DFT results

At the DFT-PBEsol level, Ba2ZnN2 in I4/mmm, tetragonal shows an elastic modulus C33 of 135.2 GPa, an elastic modulus C44 of 14.74 GPa, a Poisson's ratio (Voigt–Reuss–Hill average) of 0.315, a polycrystalline longitudinal sound velocity of 4.095 km/s, a transverse acoustic velocity v_T in polycrystalline form of 2.127 km/s and a Debye temperature from elastic wave velocities of 253.2 K.
At the DFT-r2SCAN level, W2TaC3 in P-6m2, hexagonal shows an elastic modulus C33 of 912.8 GPa, an elastic modulus C44 of 222.3 GPa, an orientationally averaged unscreened plasma frequency of 4.056 eV, a free-carrier plasma energy in the ab plane of 4.783 eV, a free-carrier plasma energy in the c direction of 1.898 eV and a bulk resistivity × MFP, directional mean of 14.23 10⁻¹⁶ Ω m².
Measurements on Sc (P63/mmc) find a C33 of 106.9 GPa (hcp, single crystal, 298 K), a C44 of 27.7 GPa (295 K, measured values compiled by Hearmon), a Poisson's ratio of 0.279 (polycrystal, 295 K), a longitudinal speed of sound of 5.57 km/s, a transverse speed of sound of 3.07 km/s and a Debye temperature of 345.3 K (α, hcp, at 0 K). According to DFT-PBEsol, hcp scandium has an elastic modulus C33 of 106.3 GPa, an elastic modulus C44 of 32.15 GPa, a Poisson's ratio (Voigt–Reuss–Hill average) of 0.252, a polycrystalline longitudinal sound velocity of 5.718 km/s, a transverse acoustic velocity v_T in polycrystalline form of 3.292 km/s and a Debye temperature from elastic wave velocities of 379.2 K.
According to DFT-PBEsol, lithium nitrate in R-3c, rhombohedral has an elastic modulus C33 of 69.85 GPa, an elastic modulus C44 of 20.94 GPa, a Poisson's ratio (Voigt–Reuss–Hill average) of 0.232, a polycrystalline longitudinal sound velocity of 5.821 km/s, a transverse acoustic velocity v_T in polycrystalline form of 3.439 km/s and a Debye temperature from elastic wave velocities of 536.5 K.